Simulation summary

With r2SCAN meta-GGA, we obtain for Sr2Ag3In (Cm) (P = 3 GPa) a volume per atom of 25.0 Å^3/atom.
Calculations on MgWRh2 (P4/mmm) (under biaxial strain of +4.5% in the (100) plane) with r2SCAN meta-GGA yield a DOS within ~0.2 eV of E_F of 0.659 states/eV per atom and an average in-plane normal stress (+ tensile, − compressive) of 12.26 GPa.
With SCAN+rVV10, we obtain for Mg2Cd2HgSeTe4 (Cm) (-3% biaxial strain in the (010) plane) a volume per atom of 31.6 Å^3/atom.
Calculations on Cu3BiS4 (P-43m) with SCAN yield a DOS within ~0.2 eV of E_F of 0.595 states/eV per atom.
Calculations on lutetium tantalate (Cmc2_1) with r2SCAN meta-GGA yield an effective mass of electrons of 1.63 m0.
With HSE06 hybrid DFT, we obtain for LiS2 (P2_1/c) (remark: without LO-TO splitting) a highest Γ-point phonon frequency of 624 cm^-1.
With DFT-LDA, we obtain for CaInI3 (Cmcm) an E_f of -1.51 eV/atom.
With HSE06 hybrid DFT, we obtain for Rb2ZrCl2I4 (C2/m) a computed min. direct gap of 2.988 eV.
Calculations on Hf2TiS6 (P-3m1) (under biaxial strain of +2% in the (0001) plane) with MACE-MPA-0+D3(BJ) (machine-learned potential) yield a lowest ω_opt(Γ) (< 0 if imaginary) of -72.28 cm^-1.
Calculations on Ta2O5 (Pmmn) (at 5 GPa) with r2SCAN meta-GGA yield a volume per atom of 13.6 Å^3/atom. When Ta2O5 (Pmmm) at ambient pressure is measured, the volume is 12.73 Å³/atom (diffraction).
Calculations on Na4RaP2 (R-3m) with HSE06 hybrid DFT yield an E_f of -0.55 eV/atom.
Calculations on Mg3NiO4 (Pm-3m) with HSE06 hybrid DFT yield an a-axis length of 4.190 Å, a mass per unit volume of 4.417 g cm⁻³, an avg. NN distance r_NN of 2.095 Å, a shortest Mg–neighbor distance in the first coordination shell of 2.095 Å and a maximum distance from Mg to its first-shell neighbors of 2.095 Å.